{"compound": "PbPt", "space_group": "P6_3/mmc", "method": "hybrid DFT (HSE06)", "lattice parameter along the a axis [Å]": 4.277, "c-axis length [Å]": 5.581, "experiment": "a = 4.25, c = 5.46 Å (NiAs type (B8))"}
{"compound": "Hg3AsS4Cl", "space_group": "P6_3mc", "system": "single point on the r2SCAN geometry", "method": "G0W0@r2SCAN, plus r2SCAN's shift by spin-orbit coupling", "calculated lowest direct bandgap [eV]": 3.01}
{"compound": "tetragonal VNdO4", "method": "hybrid DFT (HSE06)", "remark": "the highest polar mode's", "zone-center TO phonon frequency [cm⁻¹]": 818}
{"compound": "InAs", "method": "vdW-DF-cx", "calculated Eg [eV]": 0.00, "experiment": "band gap 0.36 eV (sphalerite, at Γ)"}
{"compound": "α-alane (AlH3)", "method": "B3LYP", "lattice parameter along the a axis [Å]": 4.644, "c-axis length [Å]": 11.751, "experiment": "a = 4.449, c = 11.804 Å (powder)"}
{"compound": "orthorhombic MnGdO3", "method": "rev-vdW-DF2", "spin magnetic moment of Gd [μ_B]": 6.77, "spin magnetic moment of Mn [μ_B]": 3.23}
{"compound": "Ba4Ge3S9Cl2", "space_group": "P6_3", "method": "r2SCAN0", "calculated Eg [eV]": 4.88, "experiment": "band gap 2.91 eV (hexagonal)"}
{"compound": "In2Na2SiS6", "space_group": "Cc", "method": "HSE06+D3", "formation enthalpy [eV per atom]": -0.99}
{"compound": "PdSe", "space_group": "P42/mbc", "method": "r2SCAN+D4", "formation enthalpy [eV per atom]": -0.41}
{"compound": "perovskite KZnF3", "space_group": "Pm-3m", "method": "vdW-DF-cx", "average volume per atom [Å^3/atom]": 13.5, "experiment": "volume 13.29 Å³/atom (diffraction)"}
{"compound": "B2 IrSc", "method": "SCAN", "formation enthalpy [eV per atom]": -1.23, "experiment": "formation enthalpy -179.4 kJ/mol (powder, direct synthesis calorimetry)"}
{"compound": "Tl2S", "space_group": "R3", "method": "RPBE", "average volume per atom [Å^3/atom]": 48.0, "experiment": "volume 28.91 Å³/atom (diffraction)"}